Mg<sub>2</sub>GeSiO<sub>6</sub> in Cc, #9, +2.4% equibiaxial strain in (010), other strain components zero; HSE06@PBE; calculated minimum vertical band gap: 5.205 eV
SnBeS<sub>2</sub> in Cm, #8; HSE06@PBE; calculated minimum vertical band gap: 2.892 eV
zinc-blende BP in F-43m; GW (G0W0@PBE); calculated minimum vertical band gap: 4.317 eV [experiment: BP (F-43m): smallest direct gap 4.25 eV (film, photo- and electroreflectance)]
Pb<sub>3</sub>HfTi<sub>2</sub>O<sub>9</sub> in Cmmm, #65, 2 GPa; PBEsol; calculated minimum vertical band gap: 2.073 eV
zinc-blende aluminum phosphide, (001) biaxial strain, ε = +0.8%; HSE06; calculated minimum vertical band gap: 3.871 eV [experiment: unstrained AlP (F-43m): smallest direct gap 3.62 eV (experimental value from Madelung's handbook)]
HfO2 in Pca21, +1.5% biaxial strain in the (001) plane; rev-vdW-DF2; calculated minimum vertical band gap: 4.654 eV [experiment: unstrained HfO2 (phase not stated): smallest direct gap 5.9 eV]
InGaO<sub>3</sub> in R32, #155, (0001) biaxial strain, ε = -1.5%; PBE+D3(BJ); calculated minimum vertical band gap: 1.597 eV [experiment: unstrained InGaO3 (β-Ga2O3 type, C2/m): band gap 3.3 eV (approximate)]
wurtzite cadmium telluride; HSE06@PBE; calculated minimum vertical band gap: 1.289 eV [experiment: CdTe (P63mc): band gap 1.47 eV (film, UV-Vis absorption)]
Mo<sub>2</sub>Se<sub>3</sub>Te in P3m1, #156, (0001) biaxial strain, ε = -2.4%; GW (G0W0@LDA); calculated minimum vertical band gap: 1.447 eV [experiment: Mo2Se3Te (alloy, P63/mmc): optical gap 1.42 eV (1 layer, photoluminescence peak)]
Pb<sub>3</sub>S<sub>2</sub>Se in I4/mmm, #139, +1.5% uniaxial deformation along [001], cell otherwise fixed; PBEsol; calculated minimum vertical band gap: 0.192 eV
germanium diselenide, two-dimensional structure, in the GeS<sub>2</sub> lattice; PBEsol; calculated minimum vertical band gap: 0.715 eV
half-Heusler HfNiSn in F-43m; HSE06; calculated minimum vertical band gap: 1.462 eV
4H-germanium carbide, (0001) biaxial strain, ε = -1%; PBEsol; calculated minimum vertical band gap: 3.398 eV
PbSi<sub>4</sub>C<sub>5</sub> in R3m, #160, (0001) biaxial strain, ε = -2.4%; PBE; calculated minimum vertical band gap: 0.506 eV
Zr2N2O in P1, -1.5% uniaxial strain along [001]; HSE06@PBE; calculated minimum vertical band gap: 3.244 eV
bismuth telluroiodide in P6<sub>3</sub>mc, #186; PBEsol; calculated minimum vertical band gap: 1.129 eV [experiment: BiTeI (P-3m1): band gap 0.38 eV]
AsAlO3 in R3m; r2SCAN; calculated minimum vertical band gap: 4.907 eV
indium(I) iodide in Cmcm, #63; HSE06@PBE; calculated minimum vertical band gap: 1.660 eV
tin diselenide, two-dimensional structure; HSE06; calculated minimum vertical band gap: 1.873 eV
AgAuBr<sub>2</sub> in P3m1, #156; r2SCAN; calculated minimum vertical band gap: 0.485 eV
AlB3N4 in Imm2, at 4.5 GPa; LDA; calculated minimum vertical band gap: 2.492 eV
Ge2PBr, sheet, -2.4% uniaxial strain along a shortest lattice vector; HSE06@PBE; calculated minimum vertical band gap: 1.966 eV
Zn<sub>2</sub>SSe in R3m, #160, +1.6% uniaxial deformation along [0001], cell otherwise fixed; HSE06@PBE; calculated minimum vertical band gap: 2.458 eV
Sr2ZrTiO6 in P4mm; PBE0; calculated minimum vertical band gap: 4.632 eV